First-principles data

Q: What does SCAN+rVV10 give for CaSnSe2 (P4/mmm) (remark: doubtful)?
A: The energy of mixing ΔE_mix (reference states: SnSe and CaSe, both in space group Fm-3m) is -3.491 meV/atom.

Task: estimate the PET-OMAD-S (machine-learned potential) result for MgCdO2 (I-42d).
Answer: c44 46.56 GPa, Poisson's ratio from the Hill-averaged bulk and shear moduli 0.373, polycrystalline longitudinal sound velocity 5.474 km s⁻¹, isotropic aggregate VS 2.464 km s⁻¹ and ΘD (elastic) 344.3 K

Q: What does DFT (r2SCAN) give for BeZn2CdS4 (P-42m)?
A: The conduction-band effective mass is 0.23 mₑ.

Q: What does rVV10 give for MgAt2 (P42/nmc)?
A: The atomic volume is 43.3 Å³/atom.

Q: What does hybrid DFT (HSE06) give for triclinic Hg4Zn4Se7S (P1, no. 1)?
A: The atomic volume is 25.7 Å³/atom.

Task: estimate the PET-OMAD-S (machine-learned potential) result for wurtzite BeO.
Answer: atomic volume 6.9 Å³/atom
Measurements on it find a volume of 6.90 Å³/atom (diffraction).

Q: What does vdW-DF3-opt1 give for monoclinic yttrium silver sulfide (YAgS2) (C2, no. 5)?
A: The reciprocal of the direction-averaged inverse hole effective mass is 0.596 mₑ.

Task: estimate the HSE12s result for trigonal barium tantalum oxide (BaTa2O6) (P-31m, no. 162) (remark: without LO-TO splitting).
Answer: highest Γ-point phonon frequency 806 cm-1

Q: What does vdW-DF2 give for rhombohedral P2Te2S (R-3m, no. 166)?
A: The bulk modulus B is 28 GPa.

Task: estimate the DFT (r2SCAN) result for rhombohedral zirconium niobium phosphide (ZrNbP2) (R3m, no. 160).
Answer: room-temperature resistivity 43.7 uOhm cm

Q: What does DFT (r2SCAN) give for rhombohedral yttrium copper sulfide (YCuS2) (R-3m, no. 166)?
A: The static dielectric constant ε0 is 9.5.

Task: estimate the MACE-MPA-0 (machine-learned potential) result for wurtz-kesterite Ag2ZnSiS4 (-3% uniaxial strain along [001]).
Answer: atomic volume 21.3 Å³/atom

Task: estimate the vdW-DF-cx result for wurtzite CdS (P63mc) (+2.25% shear strain between [0001] and [1-100]) (remark: without LO-TO splitting).
Answer: highest Γ-point phonon frequency 296 cm-1
Measurements on CdS (F-43m) find a highest zone-centre phonon of 246 cm⁻¹ (film, 4.1 nm, 100 K, in situ resonant Raman).

Q: What does HSE06+D3(BJ) give for orthorhombic Bi4Te3S3 (Pmn21, no. 31) (+2.25% shear strain between [010] and [100])?
A: The calculated band-gap energy is 1.19 eV.
Measurements on unstrained Bi2Te1.5S1.5 (alloy, R-3m) find a band gap of 0.2 eV (ARPES at 10-80 K).

Task: estimate the PET-OMat-S (machine-learned potential) result for rhombohedral scandium gallium aluminum nitride (Sc3GaAlN5) (R3m, no. 160).
Answer: atomic volume 13.3 Å³/atom

Q: What does vdW-DF3-opt2 give for orthorhombic potassium platinum selenide (K2Pt3Se4) (Fmmm, no. 69) (on the lattice of Rb2Pt3Se4)?
A: The calculated direct band gap is 0.894 eV.